DFT results

When NaCaB5O6(OH)6·5H2O in P-1 is calculated with AM05, the unit-cell edge length a is 6.605 Å, the b-axis length is 8.731 Å, the lattice constant c is 12.786 Å, the lattice angle α is 104.50 deg, the lattice angle β is 90.42 deg and the interaxial angle gamma is 108.67 deg.
In experiments on Ce3Pd3Bi4 (I-43d), a = 10.058 Å (cubic Y3Sb4Au3 type, XRD). When Ce3Pd3Bi4 in I-43d is calculated with rVV10, the unit-cell edge length a is 10.162 Å.
In experiments on BaCoF4 (Cmc21), a = 4.21, b = 14.628, c = 5.852 Å (diffraction, on the paper's own axes). We ran PBE+D3 on BaCoF4 in Cmc21 and found that its unit-cell edge length a is 4.216 Å, its b-axis length is 14.695 Å and its lattice constant c is 5.871 Å.
Experiment gives TiSi (Pnma) a = 6.55, b = 3.64, c = 4.99 Å (published cell of synthetic TiSi, on the paper's own axes). We ran revPBE on FeB-type TiSi in Pnma and found that its unit-cell edge length a is 6.573 Å, its b-axis length is 3.664 Å and its lattice constant c is 5.032 Å.
Experiment gives YMnO3 (P63cm) a = 6.125, c = 11.41 Å (hexagonal, LuMnO3 type, 298 K, cooled from 1100 °C, X-ray diffraction). We ran PBEsol on hexagonal yttrium manganate in P6_3cm and found that its unit-cell edge length a is 6.055 Å and its lattice constant c is 11.413 Å.
As measured, NdScO3 (Pnma) has a = 5.776, b = 8.003, c = 5.576 Å (orthorhombic perovskite, Pnma setting, powder X-ray diffraction, on the paper's own axes). We ran vdW-DF2 on orthorhombic perovskite neodymium scandium oxide and found that its unit-cell edge length a is 5.922 Å, its b-axis length is 8.188 Å and its lattice constant c is 5.690 Å.
In experiments on LiNiPO4 (Pnma), a = 10.02 Å (olivine, orthorhombic Pnma, Pnma setting, on the paper's own axes). We ran r2SCAN+D4 on olivine lithium nickel phosphate and found that its unit-cell edge length a is 9.964 Å, its b-axis length is 5.819 Å and its lattice constant c is 4.655 Å.
Experiment gives SrTe (Fm-3m) a = 6.659 Å (powder, X-ray diffraction). When rock-salt SrTe in Fm-3m is calculated with B3LYP, the unit-cell edge length a is 6.792 Å.
When VCl2 (P-3m1) is measured, a = 3.601, c = 5.835 Å (CdI2 type). We ran revPBE+D3 on CdI2-type vanadous chloride in P-3m1 and found that its unit-cell edge length a is 3.456 Å and its lattice constant c is 5.729 Å.
In experiments on TlBr (Pm-3m), a = 3.97 Å (cubic). When CsCl-type TlBr in Pm-3m is calculated with HSE06, the unit-cell edge length a is 4.034 Å.
Measurements on Pb5Ge3O11 (P3) find a = 10.229, c = 10.663 Å (298 K, diffraction). We ran RPBE on PGO in P3 and found that its unit-cell edge length a is 10.673 Å and its lattice constant c is 11.228 Å.
Experiment gives LaScO3 (Pnma) a = 5.791, b = 8.095, c = 5.68 Å (diffraction, on the paper's own axes). When orthorhombic LaScO3 in Pnma is calculated with rev-vdW-DF2, the unit-cell edge length a is 5.795 Å, the b-axis length is 8.084 Å and the lattice constant c is 5.672 Å.
When Cs2Hg3I8 in Cm is calculated with LAK, the unit-cell edge length a is 7.522 Å, the b-axis length is 22.534 Å, the lattice constant c is 7.879 Å and the lattice angle β is 109.59 deg.
When KGaSnSe4 in I222 is calculated with revPBE+D3, the unit-cell edge length a is 6.414 Å, the b-axis length is 8.022 Å and the lattice constant c is 8.027 Å.
When Cu12Sb4S13 (I-43m) is measured, a = 10.323 Å (tetrahedrite). We ran vdW-DF3-opt2 on Cu12Sb4S13 in I-43m and found that its unit-cell edge length a is 10.300 Å.
As measured, RbCl (Fm-3m) has a = 6.58 Å. When rocksalt rubidium chloride is calculated with r2SCAN, the unit-cell edge length a is 6.615 Å.